DFT results

CsK4CuO2S in P4/mmm, #123, fixed RbK4CuO2S cell by GW (G₀W₀@PBEsol) => calculated minimum direct energy gap 2.703 eV
CaSbNO2 in Ima2, #46 by DFT (PBEsol) => volume per atom 12.5 Å^3/atom
Zr2CoIr3In2 in C222, +2% biaxial strain in the (010) plane by DFT (r2SCAN) => volume per atom 17.0 Å^3/atom
Cs2KRbPt2C4 in Cm, #8, -1% (010) biaxial strain by hybrid DFT (HSE06) (remark: without LO-TO splitting) => top zone-centre optical mode 1920 cm-1
Y2ZnIn in P4/mmm, #123, +2.4% strain applied along the [001] axis by DFT (r2SCAN) => lowest Γ-point phonon frequency excluding acoustic modes (imaginary reported as negative) 100.3 cm-1
ordered Mg0.75Hg0.25Te in P-43m, #215, +3% strain applied along the [001] axis by hybrid DFT (HSE06) => volume per atom 34.3 Å^3/atom
YAgSe2 in P-421m by optB88-vdW => volume per atom 24.8 Å^3/atom
MgAg2Al2 in C2/m, #12 by PET-MAD-S 1.6 (machine-learned potential) => compression modulus 80 GPa
HfZrS2Te2 in Cm, #8, +2% (100) biaxial strain, out-of-plane dimension fixed by rVV10 (remark: without LO-TO splitting) => top zone-centre optical mode 284 cm-1
Cs2Sn2Te5S in P1, #1 by DFT (PBEsol) => shear modulus (VRH average) 5.34 GPa, Hill Young's modulus E_H 13.95 GPa, Γ-point frequency of the computational cell's topmost phonon branch 308.5 cm-1, mixing enthalpy with respect to P-1 CsSnS3 and P-1 CsSnTe3 16.94 meV per atom, Voigt-Reuss-Hill Poisson ratio ν_VRH 0.306, longitudinal acoustic velocity (polycrystalline average) 1.966 km/s
CuBiS2 in Pnma, #62 by DFT (r2SCAN) => volume per atom 22.0 Å^3/atom [lab value: volume = 21.85 Å³/atom (diffraction)]
ordered HfSe1.5Te0.5 in Cm, #8, under 4 GPa by rVV10 => lowest Γ-point phonon frequency excluding acoustic modes (imaginary reported as negative) 57.10 cm-1